Computed values

According to r2SCAN+rVV10, rhombohedral LiCaH3 in R-3c has a V/N of 9.6 A^3/atom.
According to r2SCAN+rVV10, monoclinic KYGeS4 in P2_1 has a density of 3.14 g/cc, an energy above the lowest-energy combination of other phases of -22 meV/atom and a cohesive energy (E_coh) of 4.56 eV/atom.
At the r2SCAN+rVV10 level, monoclinic Ba2SbBSe5 in C2 shows a formation energy from the elements of -1.23 eV/atom.
According to HSE06, tetragonal Rb2PoI6 in I4/m has a calculated minimum vertical gap between the valence and conduction bands of 2.62 eV.
According to r2SCAN+rVV10, CrI2 in C2/m has a largest atom-resolved magnetic moment of 3.66 μ_B, a magnetization of 0.00 T and an energy of the lowest non-ferromagnetic order relative to the ferromagnetic state of -16 meV per magnetic atom. When CrI2 (Cmc21) is measured, the ordered moment is 2.95 μB (for Cr, 8 K, time-of-flight neutron powder diffraction).
At the r2SCAN level, hexagonal HfZrIr2Sn2 in P-6 shows a formation energy from the elements of -0.81 eV/atom.
At the r2SCAN+rVV10 level, CuTeSBr in P21/c shows a density of 4.90 g/cc, an energy above the lowest-energy combination of other phases of 17 meV/atom and a cohesive energy (E_coh) of 3.06 eV/atom.
According to r2SCAN, orthorhombic AcCuNb2O7 in Amm2 has a density of 5.96 g/cc, an energy above the lowest-energy combination of other phases of 93 meV/atom and a cohesive energy (E_coh) of 6.40 eV/atom.
At the r2SCAN level, tetragonal Fe5As4 in P4mm shows a V/N of 16.4 A^3/atom.
According to HSE06, chalcopyrite ZnSiSb2 has a formation energy from the elements of -0.04 eV/atom.
At the PBE level, cubic Li2AuTl in F-43m shows a V/N of 18.5 A^3/atom. Measurements on Li2AuTl (F-43m) find a volume of 17.56 Å³/atom (diffraction).
At the r2SCAN level, rhombohedral Y2CoRu3 in R-3m shows a V/N of 17.1 A^3/atom.